First-principles data

crystal & symmetry & case & functional & remark & result & measured \\
\hline
LiSb3O4F2 & Amm2 & - & PBEsol & doubtful: two programs disagree under PBEsol & average electron effective mass 0.50 m_e & - \\
ordered Hf0.25Ti0.75O2 & Immm & ε_[100] = +0.8%, uniaxial & GFN1-xTB (tight binding) & - & calculated bandgap energy 1.49 eV & - \\
IrCo2GeSi2 & Amm2 & - & PBEsol & - & electronic DOS in a window of about ±0.2 eV centered on the Fermi energy 0.618 states/eV per atom; degree of spin polarisation around EF -22.53 %; max. atomic spin moment ms 0.224 Bohr magnetons & - \\
VSnS2Se2 & Pm & +1.5% isotropic strain within the (100) plane & r2SCAN+rVV10 & - & calculated bandgap energy 0.00 eV & - \\
sodium tungsten oxide Na4WO5 & I4 & - & DSH & - & calculated lowest direct bandgap 7.421 eV & - \\
Ag4ZnCdO8 & F-43m & - & PBEsol & doubtful: the cells may be in different spin or electronic states, so their differences needn't come from the stated change & reflectance (589 nm) 50.91 %; 589 nm refractive index 2.799; imaginary part of the refractive index at 589 nm 2.894; 193 nm refractive index 1.210; imaginary part of the refractive index at 193 nm 0.571 & - \\
Mo3Al2 intermetallic & P4/mbm & - & LDA & - & electronic DOS in a window of about ±0.2 eV centered on the Fermi energy 0.842 states/eV per atom & - \\
Pd2CuSn4 intermetallic & R-3m & - & HSE06 & without LO-TO splitting & highest Γ-point phonon frequency 210 1/cm & - \\
HgMg4S5 & I-4 & +1.5% uniaxial strain along [110] & CHGNet 0.3.0 (machine-learned potential) & - & energy difference ΔE with respect to the unstrained lattice 0.307 meV per atom; applied uniaxial stress (σ > 0 for tension) 0.204 GPa & - \\
niobium selenide Nb5Se2 & I4/mmm & - & rev-vdW-DF2 & - & average volume per atom 18.9 Å3/atom & - \\
ordered VSe1.5Te0.5 & R3m & - & PBEsol+SOC & - & max. atomic spin moment ms 0.950 Bohr magnetons; largest magnitude of the atomic orbital moment μL 0.006 Bohr magnetons & - \\
Ga4AlP3Sb2 & Imm2 & - & PET-MAD-S 1.6 (machine-learned potential) & without LO-TO splitting & highest Γ-point phonon frequency 403 1/cm & - \\
LaCoIn5 intermetallic & P4/mmm & - & r2SCAN & - & a 4.638 Å; lattice constant c 7.633 Å; density 7.807 g/cm^3; average nearest-neighbor distance 2.882 Å; shortest Co nearest-neighbour distance 2.723 Å; distance from cobalt to the furthest atom in its first coordination sphere 2.723 Å & a = 4.639, c = 7.615 Å \\
yttrium indium aluminum antimonide YIn2AlSb4 & I4/mmm & - & PBEsol & - & average volume per atom 27.2 Å3/atom & - \\
molybdenum phosphide & P-6m2 & -2% isotropic strain within the (11-20) plane & HSE06 & - & calculated bandgap energy 0.00 eV & unstrained MoP (P-6m2): band gap = 0 eV (a metal, no gap) \\
nickel chromium tantalum oxide Ni2CrTaO6 & R3 & - & DD-RSH-CAM & - & calculated bandgap energy 5.08 eV & - \\